Simulation summary

Compound	System	experiment	Functional	Volume per atom [Å³ per atom]
rhombohedral BiFeO3	under 5 GPa	BiFeO3 (R3c) at ambient pressure: volume = 12.47 Å³/atom (295 K, diffraction)	DFT-r2SCAN	12.0